Calculated properties

ordered Sn0.5Si0.5O2 (space group Cmmm) / hybrid DFT (HSE06) / calculated band gap E_g 4.01 eV
V2SSe3 (space group P3m1), on the lattice of W2SSe3 / PBE+D3(BJ) / calculated band gap E_g 0.00 eV
IGZO (space group R3m) / HSEsol / calculated band gap E_g 2.88 eV [measured: InGaZnO4 (R-3m): band gap 3.27 eV (powder, optical gap)]
ordered In0.5Ga0.5N (space group P3m1), under uniaxial strain of +0.5% in the [0001] direction / GLLB-SC / calculated band gap E_g 0.89 eV [measured: In0.5Ga0.5N (alloy, wurtzite, P63mc): band gap 1.75 eV (film, 295 K, optical absorption)]
YGaAl2N4 (space group P3m1), on the lattice of ScGaAl2N4 / GW (G₀W₀@PBE) / calculated band gap E_g 2.91 eV
titanium molybdenum aluminum carbide Ti3Mo3Al2C4 (space group P-3m1), under 4 GPa / DFT (PBEsol) / calculated band gap E_g 0.00 eV
Hf2Sn2PtSe10 (space group P3m1) / hybrid DFT (HSE06) / calculated band gap E_g 0.49 eV
CuPt-ordered InGaAs2 (space group R3m), -1.5% biaxial strain in the (0001) plane / WC / calculated band gap E_g 0.00 eV [measured: unstrained Ga0.5In0.5As (alloy, F-43m): band gap 0.81 eV]
lanthanum scandium aluminum oxide LaScAl2O6 (space group P-3m1) / PBE0 / calculated band gap E_g 5.83 eV
LiBr (space group Fm-3m), on the lattice of LiCl / GW (G₀W₀@PBE) / calculated band gap E_g 7.85 eV [measured: unstrained LiBr (NaCl structure, Fm-3m): band gap 7.95 eV]
ordered AlSe0.5S0.5 (space group Pmn21), under uniaxial strain of +0.8% in the [100] direction / DFT-LDA (remark: doubtful: it relaxed to a cell whose proportions differ from the given one's by over 8%) / calculated band gap E_g 1.68 eV
ordered GaP0.5As0.5 (space group F-43m) / HSE06@PBE / calculated band gap E_g 1.92 eV [measured: GaP0.5As0.5 (alloy, F-43m): band gap 2.0 eV (300 K)]
boron phosphide (space group P-6m2) / GFN1-xTB (tight binding) / calculated band gap E_g 0.70 eV [measured: BP (F-43m): band gap 2.0 eV (300 K)]
gallium aluminum antimonide GaAl2Sb3 (space group I-4m2) / PBE0 / calculated band gap E_g 1.90 eV
bismuth sulfide Bi8S9 (space group R-3m) / HSE06+D3(BJ) / calculated band gap E_g 0.00 eV
ordered In0.6Ga0.4P (space group I-4m2), under uniaxial strain of +2.4% in the [100] direction / HSE03 / calculated band gap E_g 1.24 eV
ordered Ga0.75Al0.25As (space group R3m), under uniaxial strain of +2% in the [1-100] direction / DFT (PBE) / calculated band gap E_g 0.53 eV [measured: Ga0.75Al0.25As (alloy, F-43m): band gap 1.81 eV (film, 300 K, direct, reflectivity)]
GaAl2PAs2 (space group P3m1) / revPBE / calculated band gap E_g 1.38 eV
ordered MoSe1.25Te0.75 (space group P3m1) / PBE+D3(BJ) / calculated band gap E_g 0.27 eV
2H-Si0.5Ge0.5, under biaxial strain of +2% in the (0001) plane / hybrid DFT (HSE06) / calculated band gap E_g 0.74 eV [measured: Si0.5Ge0.5 (alloy, amorphous): optical gap 1.43 eV (film, hydrogenated a-Si,Ge:H, about 50 at.% Ge, magnetron sputtered, Tauc plot)]
ordered Hg0.375Zn0.625S (space group Pm), +3% axial strain along [010] at fixed cross-section / DFT (r2SCAN) / calculated band gap E_g 1.17 eV
rubidium tetrafluoroborate (space group Cmcm) / hybrid DFT (HSE06) / calculated band gap E_g 9.78 eV
ScNbS4 (space group I-4) / PBE+D3(BJ) / calculated band gap E_g 1.63 eV
ordered Sc0.25Ga0.5Al0.25N (space group P3m1), under 4 GPa / GW (G₀W₀@PBE) / calculated band gap E_g 3.59 eV
ordered Hf0.5Ti0.5Si0.5Ge0.5 (space group Pmma) / DFT (PBEsol) / calculated band gap E_g 0.00 eV
TiMo3S4Te4 (space group P3m1) / hybrid DFT (HSE06) / calculated band gap E_g 0.00 eV
lead tin oxide PbSnO2, isolated sheet / LAK / calculated band gap E_g 2.68 eV
platinum(IV) sulfide (space group P-3m1), under biaxial strain of +0.8% in the (0001) plane / DFT-LDA / calculated band gap E_g 0.00 eV [measured: unstrained PtS2 (P-3m1): band gap 0.95 eV]
ordered NbW0.5Mo0.5S4 (space group Pmm2), +3% axial strain along [100] at fixed cross-section / PBE+D3(BJ) / calculated band gap E_g 0.00 eV
ReSSe (space group P-3m1) / rSCAN / calculated band gap E_g 0.00 eV [measured: ReSSe (alloy, P-1): optical gap 1.39 eV (exciton peak in optical absorption)]
Ge2Sc2O5 (space group P-3m1) / rev-vdW-DF2 / calculated band gap E_g 1.01 eV
ordered W0.75Mo0.25S2 (space group P-6m2), +1.5% shear, axes [1-100] and [0001] / HSE06@PBE / calculated band gap E_g 1.30 eV [measured: W0.75Mo0.25S2 (alloy, P63/mmc): optical gap 1.9 eV (1 layer, reflectance contrast at room temperature)]